Calculated properties

GGA-PBEsol predicts that ordered Sn0.5Si0.5O2 (Cmmm) (ε_[100] = +1.6%, uniaxial) has a softest optical mode frequency at q = 0 (negative if unstable) of 144.2 cm^-1 and an ε∞ (isotropic average) of 4.112.

DFT-LDA predicts that HfTaNb2N4 (R-3m) (remark: doubtful: it includes the strain energy of another functional's geometry) has a formation enthalpy of -1.83 eV atom⁻¹.

GW (G0W0@LDA) predicts that InAl2Sb3 (P3m1) (at 4.5 GPa) has a calculated smallest valence-to-conduction band gap at the same k-point of 1.298 eV.

GGA-PBE predicts that tetragonal STO (I4/mcm) has a formation enthalpy of -3.16 eV atom⁻¹. As measured, SrTiO3 (cubic, Pm-3m) has a formation enthalpy of -3.491 eV/atom.

GGA-PBEsol gives ordered W0.25Mo0.75 (P-1) a volume of 15.4 A^3/atom.

GGA-PBE gives Mg4CdO5 (I4/m) a formation enthalpy of -2.29 eV atom⁻¹.

GGA-PBEsol gives α-cesium tin triiodide (Pm-3m) (ε_[001] = +1%, uniaxial) a volume of 47.1 A^3/atom. In experiments on unstrained CsSnI3 (Pnma), the volume is 43.59 Å³/atom (300 K, diffraction).

GGA-PBEsol predicts that CdMnTe2 (Cm) has a maximum site-projected spin moment of 4.117 μ_B.

DFT-LDA gives W2SeTe3 (P3m1) a calculated E_gap of 0.63 eV.

rSCAN gives ordered PbZr0.5Hf0.5Se3 (Cm) a volume of 32.0 A^3/atom.

vdW-DF-cx predicts that Ag2SnHfO4 (Cm) has a volume of 13.3 A^3/atom.

GGA-PBE gives CaOsO2Se (P4/mmm) (at p = 3 GPa) a lattice parameter a of 3.880 Å, a c-axis lattice parameter of 5.440 Å, a ρ of 6.922 g/cm³, an average nearest-neighbour interatomic distance of 2.256 Å, a shortest Ca–neighbor distance in the first coordination shell of 2.743 Å and a d_max from Ca to its first coordination shell of 2.743 Å.

PBE+U gives Mn2S3O9 (P63/m) a formation enthalpy of -1.77 eV atom⁻¹.

GGA-PBEsol predicts that HfTaAlC (P-3m1) has a calculated E_gap of 0.00 eV.

rev-vdW-DF2 gives Ge8SSe3Te4 (Pm) (+2.4% uniaxial strain along [010], other dimensions held) a directional harmonic mean hole mass ⟨1/mh*⟩⁻¹ of 0.358 m_e, a strain energy Es of 3.481 meV atom⁻¹ and a uniaxial stress (tension positive) of 1.779 GPa.

r2SCAN+D3(BJ) predicts that AgAuCuSn (P3m1) (remark: doubtful) has a mean Fermi velocity ⟨vF⟩ of 9.968 10⁵ m/s.